crystal & space group & case & method & remark & result & lab value \\
\hline
Sc4Se & Cmce & - & r2SCAN meta-GGA & - & V/N 24.7 A^3/atom & - \\
Rh3Al4 & R-3m & - & DFT (PBEsol) & - & density of states N(E) averaged over approximately E_F ± 0.2 eV 0.473 states/eV per atom & - \\
Hf6VSb2 & P-62m & +3.6% shear strain between [1-100] and [0001] & SCAN+rVV10 & - & density of states N(E) averaged over approximately E_F ± 0.2 eV 0.759 states/eV per atom & - \\
Fe2CoMn3 & P2/m & -1% biaxial strain in the (010) plane & r2SCAN meta-GGA & doubtful & density of states N(E) averaged over approximately E_F ± 0.4 eV 1.083 states/eV per atom; largest local magnetic moment (spin contribution) 2.497 μB & - \\
C7H5IO2 & P21 & at 3 GPa & r2SCAN+D3(BJ) & - & orientationally averaged effective hole mass (harmonic average) 1.242 m0 & - \\
SnGeC10 & P3m1 & - & GFN1-xTB (tight binding) & - & density of states N(E) averaged over approximately E_F ± 0.4 eV 0.202 states/eV per atom; C11 666.2 GPa; C12 227.5 GPa; C13 2.04 GPa; C33 111.3 GPa; C44 -13.46 GPa & - \\
Sc4Ge2N & I4/mmm & - & DFT (PBEsol) & - & enthalpy of formation -1.18 eV per atom & - \\
Cu2CdSiSe2Te2 & C2 & - & r2SCAN meta-GGA & - & orientationally averaged effective hole mass (harmonic average) 0.226 m0 & - \\
Sc3SnC2 & P63/mmc & - & DFT (PBEsol) & - & bulk modulus 101 GPa & - \\
Fe2GaSi & P4/mmm & - & PBEsol+DMFT & - & calculated VBM–CBM gap 0.00 eV & - \\
CaPtPd2 & P4/mmm & - & PET-OMat-S (machine-learned potential) & - & G_Hill 37.60 GPa; polycrystalline Young's modulus (Hill) 100.9 GPa; C11 135.7 GPa; C12 93.74 GPa; C13 90.80 GPa; C33 135.4 GPa & - \\
Ag4Zn2TiGeTe8 & C2 & - & DFT (PBEsol) & - & m_e* 0.11 m0 & - \\
In2SnSTe2 & P3m1 & - & DFT-LDA & - & density of states N(E) averaged over approximately E_F ± 0.2 eV 0.337 states/eV per atom & - \\
Zr3GeO8 & I-42m & - & DFT (PBEsol) & - & V/N 10.8 A^3/atom & volume = 10.91 Å³/atom (diffraction) \\
Nb4Li3 & P6/mmm & - & DFT (PBEsol) & - & V/N 15.9 A^3/atom & - \\
Ge3Bi6SbAs2 & C2/m & - & DFT (PBEsol) & - & enthalpy of formation 0.12 eV per atom & - \\
Ti3Ag3Au & Cmmm & -2.4% biaxial strain in the (010) plane, other dimensions held & DFT (PBEsol) & - & density of states N(E) averaged over approximately E_F ± 0.4 eV 0.594 states/eV per atom; degree of spin polarisation around E_F 7.46 %; largest local magnetic moment (spin contribution) 0.462 μB; strain energy 19.70 meV per atom; average in-plane stress (σ_xx + σ_yy)/2 (tensile > 0) -8.491 GPa & - \\
Ga2Al4N3As3 & P3m1 & +1.6% uniaxial strain along [1-100], other dimensions held & DFT (PBEsol) & - & density of states N(E) averaged over approximately E_F ± 0.4 eV 0.102 states/eV per atom; strain energy 1.813 meV per atom; uniaxial stress (+ tensile, − compressive) 2.287 GPa & - \\
TlUF6 & R-3 & - & SOGGA & - & G_Hill 7.64 GPa; polycrystalline Young's modulus (Hill) 19.69 GPa; C11 33.88 GPa; C12 13.07 GPa; C13 5.71 GPa; C33 26.04 GPa & - \\
HfVO4 & C2/m & +0.8% biaxial strain in the (001) plane & HSE06 hybrid DFT & - & total magnetic moment per atom 0.17 Bohr magnetons per atom & - \\
VSn2O6 & P42/mnm & - & r2SCAN meta-GGA & not the ground state & calculated density 6.244 g/cc; mean nearest-neighbour distance 1.963 Å; lattice constant a 4.655 Å; lattice parameter c 9.435 Å; average nearest-neighbor distance at the 6-coordinate V site 1.943 Å & - \\
RbVOCl4 & C2 & - & rev-vdW-DF2 & doubtful & orientationally averaged effective hole mass (harmonic average) 4.039 m0 & - \\
CdSbO2F & P21/m & +2% uniaxial strain along [010] & r2SCAN+D3(BJ) & - & m_e* 1.41 m0 & - \\
BeNa2GeS4 & I-4 & on the lattice of BeAg2GeS4 & DFT (PBEsol) & - & calculated lowest direct band-gap energy E_dir 3.181 eV & - \\
tetragonal molybdenum monoboride & - & +3% uniaxial strain along [001] & HSE06 hybrid DFT & - & density of states N(E) averaged over approximately E_F ± 0.2 eV 0.268 states/eV per atom; strain energy 13.74 meV per atom; uniaxial stress (+ tensile, − compressive) 14.20 GPa & - \\
Pt5NiAg4 & P4/mmm & - & PBEsol+DMFT & - & largest lasting magnetic moment of any d shell in the paramagnetic regime 0.451 μB; max. d-shell μ_inst 1.091 μB; mass enhancement factor 1.314 & - \\
AgHgInTe3 & Cm & - & HSE06 hybrid DFT & - & calculated VBM–CBM gap 0.40 eV & - \\
NbCu2Al6 & Fmmm & - & r2SCAN meta-GGA & - & V/N 14.8 A^3/atom & - \\
GeSi12C & R3m & +1.5% biaxial strain in the (0001) plane & r2SCAN meta-GGA & - & density of states N(E) averaged over approximately E_F ± 0.4 eV 0.045 states/eV per atom; strain energy 5.853 meV per atom; average in-plane stress (σ_xx + σ_yy)/2 (tensile > 0) 3.245 GPa & - \\
CoNi2 & P-3m1 & - & WC & - & enthalpy of formation 0.00 eV per atom & - \\
Hf5Ir & C2/m & - & r2SCAN+D3(BJ)-ATM+SOC & - & enthalpy of formation -0.32 eV per atom & - \\
La3Cu3Bi4 & I-43d & - & DFT (PBEsol) & - & V/N 24.6 A^3/atom & - \\